Computed values

Na$_2$CaGeCl$_6$ in #146, -0.75% biaxial strain in the (0001) plane
functional: WC
calculated band gap E$_g$: 3.96 eV

InAlP2 in P-4m2
functional: evGW0@PBEsol
calculated band gap E$_g$: 2.21 eV
experiment: Al0.5In0.5P (alloy, F-43m): smallest direct gap = 2.69 eV (film, 5 K)